Computed values

hexagonal B2NP [P-6m2], at 6 GPa by GFN1-xTB (tight binding) (remark: doubtful: it relaxed to a cell whose proportions differ from the given one's by over 8%) => cell volume per atom 11.3 Å³ per atom
cubic SrTiO3, -1% uniaxial strain along [001] by PET-OMat-S (machine-learned potential) => cell volume per atom 12.2 Å³ per atom; vs experiment: unstrained SrTiO3 (Pm-3m): volume 11.91 Å³/atom (diffraction)
rhombohedral ordered Si0.5Ge0.3Sn0.2 [R3m] by GFN1-xTB (tight binding) => cell volume per atom 24.3 Å³ per atom
rhombohedral LiBiO3 [R-3c], at 2.5 GPa by DFT-PBEsol => cell volume per atom 11.7 Å³ per atom
trigonal BaSi2 [P-3m1] by MACE-MPA-0 (machine-learned potential) => cell volume per atom 25.7 Å³ per atom; vs experiment: volume 25.20 Å³/atom (diffraction)
InGaAsSb [P3m1] by PET-OMAD-S (machine-learned potential) => cell volume per atom 28.4 Å³ per atom
monoclinic ordered Sn0.25Ge0.5625Si0.1875 [Cm] by MACE-MPA-0 (machine-learned potential) => cell volume per atom 25.5 Å³ per atom
In2GaAl3P6 [P-4m2] by DFT-PBEsol => cell volume per atom 21.9 Å³ per atom